{"formula": "CoIrSb6", "sg": "C2/m", "xc": "r²SCAN", "nearest-neighbour bond length d(Co–Sb) [Å]": 2.53, "nearest-neighbour bond length d(Ir–Sb) [Å]": 2.61}
{"formula": "monoclinic RbHf2Br9", "sg": "P2/c, #13", "xc": "r2SCAN+rVV10", "average Bader charge of Rb [e]": 0.89, "average Bader charge of Hf [e]": 2.29, "average Bader charge of Br [e]": -0.61}
{"formula": "Ag2ZnSiTe4", "sg": "I-42m", "xc": "r2SCAN+rVV10", "11 component of the elastic stiffness tensor in Voigt notation [GPa]": 61.6, "12 component of the elastic stiffness tensor in Voigt notation [GPa]": 42.9, "13 component of the elastic stiffness tensor in Voigt notation [GPa]": 43.5, "33 component of the elastic stiffness tensor in Voigt notation [GPa]": 69.0, "44 component of the elastic stiffness tensor in Voigt notation [GPa]": 20.3, "66 component of the elastic stiffness tensor in Voigt notation [GPa]": 23.5}
{"formula": "CsTlAgI3", "sg": "P21/m", "xc": "r2SCAN+rVV10", "average volume per atom [Å³/atom]": 43}
{"formula": "Sc8Zn2In", "sg": "C2/m", "xc": "r²SCAN", "average Bader charge of Zn [e]": -2.35, "average Bader charge of In [e]": -2.31}
{"formula": "C14H10N4O6", "sg": "P21/c", "xc": "r2SCAN+rVV10 shifted to the HSE06 gap", "index of refraction along b at a wavelength of 589 nm": 1.69, "principal refractive index at 589 nm (4° from a)": 1.95, "refractive index approximately perpendicular to (001) at a wavelength of 589 nm": 2.37}
{"formula": "Ti2NiIr9", "sg": "P4/mmm", "xc": "r²SCAN", "Ir–Ir nearest-neighbor distance [Å]": 2.69, "nearest-neighbour bond length d(Ni–Ir) [Å]": 2.69, "nearest-neighbour bond length d(Ti–Ir) [Å]": 2.70}
{"formula": "phase III Na2SO4", "xc": "r²SCAN", "average volume per atom [Å³/atom]": 12, "lab value": "volume = 12.57 Å³/atom (diffraction)"}
{"formula": "orthorhombic SrYAgS3", "sg": "Pnma, #62", "xc": "HSE", "computed E_g [eV]": 2.7}
{"formula": "coldwellite (Pd3Ag2S)", "xc": "r²SCAN", "bare conduction-electron plasma energy E_p [eV]": 1.74, "solar absorptance of an opaque sample [%]": 52, "T_lum (film thickness 10 nm) [%]": 33, "mean interband ε″ (800–2500 nm)": 25}
{"formula": "Sc2AuSn", "sg": "I4/mmm", "xc": "r²SCAN", "bare conduction-electron plasma energy E_p [eV]": 4.43, "minimum Drude plasma frequency over polarization directions [eV]": 3.72, "position of the lowest plasmon resonance [eV]": 13.53, "solar absorptance of an opaque sample [%]": 48, "T_lum (film thickness 10 nm) [%]": 37, "width of the hyperbolic frequency range [eV]": 0.00}
{"formula": "cubic GdNi7O12", "sg": "Im-3, #204", "xc": "r2SCAN+U", "mean Gd Bader volume [Å^3]": 13.0, "mean Ni Bader volume [Å^3]": 7.7, "mean O Bader volume [Å^3]": 10.0}
{"formula": "triclinic K2FeBr4", "sg": "P-1, #2", "xc": "r2SCAN+U+rVV10", "average volume per atom [Å³/atom]": 33}
{"formula": "orthorhombic Ca2ScAlS5", "sg": "Cmc21, #36", "xc": "r2SCAN shifted to the HSE06 gap", "long-wavelength limit of the optical refractive index n_∞": 2.32, "electronic contribution to the dielectric constant": 5.38, "index of refraction at 589 nm": 2.43, "long-wavelength refractive-index anisotropy": 0.020, "double refraction for 589 nm light": 0.028, "Abbe number": 15}
{"formula": "monoclinic RbYP4O12", "sg": "P21/c, #14", "xc": "r²SCAN", "nearest-neighbour bond length d(P–O) [Å]": 1.48, "nearest-neighbour bond length d(Y–O) [Å]": 2.28, "nearest-neighbour bond length d(Rb–O) [Å]": 2.90}
{"formula": "Sr2Ni2Cu", "sg": "Immm", "xc": "r²SCAN", "CIE L*": 76, "colour parameter a*": 1, "CIELAB b*": 1, "C* (CIELAB color)": 1}
{"formula": "orthorhombic BaB2O4", "sg": "Imma, #74", "xc": "r²SCAN", "electric field gradient V_zz at Ba [×10²¹ V/m²]": -2.59, "asymmetry parameter η of the Ba EFG tensor": 0.42, "magnitude of C_Q(Ba) [MHz]": 14.8, "position of the highest-frequency peak in the barium NQR spectrum [MHz]": 7.60, "electric field gradient V_zz at B [×10²¹ V/m²]": 0.38, "asymmetry parameter η of the B EFG tensor": 0.03}
{"formula": "orthorhombic K2LiTiP2", "sg": "Ibam, #72", "xc": "r²SCAN", "electron effective mass m_e* along the c direction [m_e]": 0.50, "b-axis electron effective mass [m_e]": 46}
{"formula": "tetragonal MgMnRh4Al2", "sg": "P4/mmm, #123", "xc": "r²SCAN", "density of states at the Fermi level [per eV per atom]": 0.40}
{"formula": "TiNi2P2", "sg": "P-3m1", "xc": "r²SCAN", "CIE L*": 77, "colour parameter a*": 0.00, "CIELAB b*": 2, "C* (CIELAB color)": 2}
{"formula": "LaCuTeS", "sg": "R-3m", "xc": "r2SCAN+rVV10", "E_above_hull [meV per atom]": 112, "cohesive energy (E_coh) [eV atom⁻¹]": 4.89, "D_calc [g/cm^3]": 5.87, "formation energy with SOC [eV atom⁻¹]": -1.399}
{"formula": "C10H8I2N2Pd", "sg": "C2/c", "xc": "r2SCAN+rVV10", "energy spacing of the two uppermost valence bands [eV]": 0.06}
{"formula": "tetragonal Na5Gd4Si4O16F", "sg": "I-4, #82", "xc": "r²SCAN", "nearest-neighbour bond length d(Si–O) [Å]": 1.62, "nearest-neighbour bond length d(Gd–O) [Å]": 2.29, "nearest-neighbour bond length d(Na–O) [Å]": 2.37, "nearest-neighbour bond length d(Gd–F) [Å]": 2.54}
{"formula": "tetragonal YScNi2B2C2", "sg": "P4mm, #99", "xc": "r²SCAN", "reflectance at 450 nm [%]": 48, "reflectance at 550 nm [%]": 48, "reflectance at 633 nm [%]": 50, "reflectance at 650 nm [%]": 49}
{"formula": "orthorhombic Li2SnTeO6", "sg": "Pnn2, #34", "xc": "GW (G₀W₀@r2SCAN)", "computed E_g [eV]": 5.0, "lab value": "band gap = 4.0 eV"}
{"formula": "La7Sn3C2", "sg": "Cmmm", "xc": "r²SCAN", "ω_p [eV]": 1.91, "rms band velocity at the Fermi level [×10⁵ m/s]": 2.61, "ρλ [×10⁻¹⁶ Ω m²]": 39.0, "ω_p,min [eV]": 1.85, "largest principal value of ω_p [eV]": 1.99, "ρλ product along the best axis [×10⁻¹⁶ Ω m²]": 35.4}
{"formula": "triclinic Li3TcH7", "sg": "P1, #1", "xc": "r2SCAN shifted to the HSE06 gap", "long-wavelength limit of the optical refractive index n_∞": 2.16, "electronic contribution to the dielectric constant": 4.64, "index of refraction at 589 nm": 2.48, "long-wavelength refractive-index anisotropy": 0.153, "double refraction for 589 nm light": 0.371, "energy at which direct absorption first reaches 1 per micrometre [eV]": 2.11}
{"formula": "PdPtZn", "sg": "Cm", "xc": "r²SCAN", "nearest-neighbour bond length d(Pd–Zn) [Å]": 2.59, "nearest-neighbour bond length d(Pt–Zn) [Å]": 2.59}
{"formula": "C13H14N6O3", "sg": "P-1", "xc": "r2SCAN+rVV10", "electron DOS effective mass [m_e]": 11, "CB effective density of states at 300 K [per cm³]": 8.8e+20, "E_CB2 − E_CB1 [eV]": 0.01, "effective mass (holes) [m_e]": 16, "DOS effective mass m*_DOS (holes) [m_e]": 12, "hole effective density of states (Nv) at 300 K [per cm³]": 1.1e+21}
{"formula": "orthorhombic Pd6Cu5Se", "sg": "Immm, #71", "xc": "r²SCAN", "resistivity–mean free path product along the worst axis [×10⁻¹⁶ Ω m²]": 23.9}
{"formula": "Mg6Pd2In", "sg": "Immm", "xc": "r²SCAN", "nearest-neighbour bond length d(Mg–Pd) [Å]": 2.59, "nearest-neighbour bond length d(Pd–In) [Å]": 2.78, "nearest-neighbour bond length d(Mg–In) [Å]": 2.99}
{"formula": "tetragonal TaFe2Ir", "sg": "P4/mmm, #123", "xc": "r²SCAN", "volume-normalized absorption cross section of a small nanosphere in water (400–700 nm) [μm²/μm³]": 11, "volume-normalized absorption cross section of a small nanosphere in water (700–1350 nm) [μm²/μm³]": 4.0}